| formula | symmetry | case | method | remark | result | experiment |
|---|---|---|---|---|---|---|
| Sc4P3Te | P63/mmc | - | AM05 | - | density of electronic states g(E) within roughly 0.4 eV on either side of the Fermi level 0.255 states/eV per atom | - |
| Zr4ZnGa | P4/mcc | - | r2SCAN+SOC | doubtful: it includes the strain energy of another functional's geometry | formation energy -0.36 eV/atom | - |
| ordered Cd0.4Zn0.6Te | Cm | substitutional Ga impurity at the Cd site (Ga_Cd) (site 2 of 2), 1 of 6 replaced | GGA-PBEsol | - | substitution energy E_sub 1.03 eV | - |
| AlB2 | P6/mmm | (11-20) surface, 6.0 Å film | vdW-DF3-opt2 | - | work function φ 4.91 eV | - |
| Pd2AgSn4 | R-3m | - | GGA-PBEsol | doubtful | density of electronic states g(E) within roughly 0.2 eV on either side of the Fermi level 0.365 states/eV per atom | - |
| Ce2O2S | P-3m1 | - | GGA-PBEsol | - | volume per atom 17.6 Å³/atom | - |
| zinc molybdenum oxide (ZnMoO4) | - | B atom occupying a Zn lattice site in a sheet, sublattice concentration 1/6 | r²SCAN | - | substitution energy E_sub -0.03 eV | - |
| AuSbTe2 | Cmmm | neutral Au interstitial, 32-atom cell | r²SCAN | - | maximum atomic displacement in the host lattice 0.293 Å | - |
| Sb5Se8 | F-43m | (001) surface, 11.7 Å film | GGA-PBEsol | - | density of electronic states g(E) within roughly 0.2 eV on either side of the Fermi level 0.339 states/eV per atom | - |
| WSi5C6 | P2 | substitutional P impurity at the C site (P_C) (next to 3 Si and 1 W), 1 of 12 replaced | r²SCAN | - | density of electronic states g(E) within roughly 0.4 eV on either side of the Fermi level 0.302 states/eV per atom | - |
| rock-salt TaC | Fm-3m | (001) surface, 11.1 Å film | r2SCAN+rVV10 | - | work function φ 3.66 eV | work function = 4.3 eV ((001) face, experiment quoted from Aizawa) |
| Sn4PtS5Se5 | Cm | ultrathin sheet, thickness 1 layer | rev-vdW-DF2 | - | formation energy -0.35 eV/atom | - |
| LaPdGaN | P4/nmm | - | HSE12 | - | density of electronic states g(E) within roughly 0.4 eV on either side of the Fermi level 0.257 states/eV per atom | - |
| Sc2GeSe4 | I41/amd | substitutional Bi impurity at the Ge site (Bi_Ge), 1 of 4 replaced | r²SCAN | - | substitution energy E_sub 0.60 eV | - |
| NbV4Pt5 | P4/mmm | - | r²SCAN | - | a 2.708 Å; lattice parameter c 19.69 Å; crystallographic density D_x 14.63 g/cm^3; mean nearest-neighbor separation 2.704 Å; shortest interatomic distance 2.698 Å | - |
| iron distannide | I4/mcm | substitutional Nb impurity at the Fe site (Nb_Fe), doped with 25% niobium | r2SCAN+rVV10 | not the ground state | density of electronic states g(E) within roughly 0.4 eV on either side of the Fermi level 0.540 states/eV per atom; spin polarization P close to the Fermi level -4.73 %; net spin magnetic moment per cell 5.881 μ_B; highest spin moment of any atom 2.565 μ_B | - |
| Sn4Ge3Si5 | Pm | neutral interstitial Si (Si_i), 24-atom supercell, referenced to the pure elements | r²SCAN | - | formation enthalpy 3.15 eV | - |
| Mn2GeSe4 | I-42m | (101) surface, 5.1 Å film | GGA-PBEsol | not the ground state | electron affinity (EA) 4.94 eV | - |
| Zr3GeO8 | P-43m | - | rigid-ion Morse (force field) | doubtful: the cell and its end members may not have kept one structure | mixing enthalpy with respect to Pbcn GeO2 and Pbcn ZrO2 97.38 meV per atom | - |
| BaSrPdAl | R3m | - | HSE | - | density of electronic states g(E) within roughly 0.4 eV on either side of the Fermi level 0.753 states/eV per atom | - |
| LiNbSO | C2/m | - | MACE-MPA-0+D3(BJ) (machine-learned potential) | - | formation energy -1.81 eV/atom | - |
| magnesium silicide | P-62m | - | LDA | - | density of electronic states g(E) within roughly 0.2 eV on either side of the Fermi level 0.234 states/eV per atom | - |
| Nb2Se3 | P3m1 | sheet, 2 layers | HSE06+D3(BJ) | - | calculated VBM–CBM gap 0.00 eV | bulk Nb2Se3 (P21/m): band gap = 0 eV (a metal, no gap) |
| PdCu4Zn5 | P4/mmm | - | r²SCAN | - | a 2.959 Å; lattice parameter c 14.56 Å; crystallographic density D_x 8.956 g/cm^3; mean nearest-neighbor separation 2.539 Å; shortest interatomic distance 2.527 Å | - |
| Sn8As6SeS | Immm | - | SevenNet-0 (machine-learned potential) | - | K_0 48 GPa | - |
| InAl3P3Sb | Cm | - | HSE | - | calculated VBM–CBM gap 1.00 eV | - |
| Sn3Ge2S2Se8 | Cm | ultrathin sheet, thickness 1 layer | rVV10 | - | formation energy -0.13 eV/atom | - |
| BaAu2SiSe4 | I222 | (001)-oriented surface, 4.1 Å slab | HSE | - | calculated VBM–CBM gap 2.78 eV | - |
| Ga4Al4As7Sb | Cm | - | r²SCAN | - | a 26.55 Å; length of lattice vector b 4.055 Å; lattice parameter c 7.023 Å | - |
| InAl5N5As | P3m1 | S substituting for N (site 1 of 5), 1 in 15 | r²SCAN | doubtful | substitution energy E_sub 2.00 eV | - |
| Y6CoBr10 | P-1 | (010) surface, 8.0 Å film | r2SCAN+rVV10 | - | E_vac − E_VBM 4.07 eV | - |
| La3Ti2N6 | - | (101) film, about 8 Å thick (on the ordered crystal's own axes), with Cr for the outermost Ti | HISS | - | highest spin moment of any atom 1.600 μ_B | - |